{"compound": "moganite (silica)", "space_group": "C2/c, monoclinic", "system": "[010], [001] shear strain component = +3%", "observed": "unstrained SiO2 (P42/mnm): optical gap = 8.75 eV (single crystal, 290 K, optical absorption threshold)", "method": "HSE06", "calculated smallest direct gap [eV]": 7.971}
{"compound": "Ta3Ni", "space_group": "Cmmm, orthorhombic", "system": "under 8 GPa pressure", "method": "optB88-vdW", "density of states within about 0.2 eV of the Fermi level [states/eV per atom]": 0.944, "mean Fermi velocity [10⁵ m/s]": 3.916}
{"compound": "LuInS3", "space_group": "Cmc2_1, orthorhombic", "method": "r2SCAN+D3(BJ)", "energy of formation [eV/atom]": -1.58}
{"compound": "NbSn2", "space_group": "Fddd, orthorhombic", "system": "under 4 GPa pressure", "method": "LDA", "density of states within about 0.4 eV of the Fermi level [states/eV per atom]": 0.520}
{"compound": "ordered GaP0.2As0.8", "space_group": "Imm2, orthorhombic", "system": "(001) plane strained biaxially by +1.5%", "observed": "GaP0.2As0.8 (alloy, F-43m): band gap = 1.67 eV (polycrystal, 1e+17 carriers per cm³, 300 K, direct, electroreflectance)", "method": "HSE06@PBE", "calculated band gap [eV]": 1.23}
{"compound": "C10H10Cl6IN2P", "space_group": "C2/m, monoclinic", "method": "rVV10", "mean electron mass [m_e]": 0.95}
{"compound": "Co21NiPt2", "space_group": "Immm, orthorhombic", "method": "rMS-RPBEl", "net moment [μB/atom]": 1.63}
{"compound": "CrMn3", "space_group": "Pm-3m", "method": "MACE-MPA-0 (machine-learned potential)", "lowest optical phonon at the zone centre (negative if imaginary) [cm⁻¹]": 23.93}